Simulation summary

## MnMgBa2O6 (#225)
HSE06 results
total magnetic moment per atom: 0.10 Bohr magnetons per atom

## Li2EuGeS4 (I-42m), -0.75% biaxial strain in the (100) plane
HSE06 results
total magnetic moment per atom: 0.88 Bohr magnetons per atom

## PbGe3O8 (C2/m), +0.8% uniaxial strain along [010]
r2SCAN results
lattice constant a: 8.969 Å
cell parameter along the b axis: 6.096 Å
unit cell dimension c: 4.578 Å
crystallographic density Dx: 7.341 g/cc
mean distance to the closest neighbouring atom: 1.916 Å
shortest Pb–neighbor distance in the first coordination shell: 2.123 Å

## Co2SrB2 (#70)
PBEsol+DMFT results
calculated bandgap: 0.00 eV

## GaIn5P4Sb2 (#25), +1.6% biaxial strain in (010), no Poisson relaxation
PBEsol results
strain energy: 5.497 meV per atom
mean in-plane stress σ∥ (positive = tensile): 2.010 GPa

## AlMg2NaSeS3 (#8), +2% biaxial strain in (010), no Poisson relaxation
HSE06 results
effective mass of electrons: 0.26 m_0

## CsRb2MnO4 (I-42m), at 0.5 GPa
HSE06 results
calculated bandgap: 3.77 eV

## CoMnP (#129)
MACE-MPA-0 (machine-learned potential) results
mean atomic volume: 11.8 Å3/atom
experiment: CoMnP (Pnma): volume = 11.63 Å³/atom (diffraction)

## CrFe5Al2 (I4/mmm)
r2SCAN results
remark: doubtful: it relaxed to a cell whose proportions differ from the given one's by over 8%
stiffness matrix element C13: 103.0 GPa
stiffness matrix element C33: 250.9 GPa
stiffness matrix element C44: 103.4 GPa
maximum local spin moment: 2.737 Bohr magnetons
Poisson's ratio (Voigt–Reuss–Hill average): 0.314
longitudinal acoustic velocity (polycrystalline average): 6.056 km s⁻¹

## Ta4BC (P4/mbm)
SG4 results
calculated bandgap: 0.00 eV

## δ-MoN (P63mc)
BEEF-vdW results
mean atomic volume: 10.2 Å3/atom
experiment: volume = 10.01 Å³/atom (diffraction)

## Pb4CdS5 (#139)
r2SCAN results
heat of formation: -0.68 eV per atom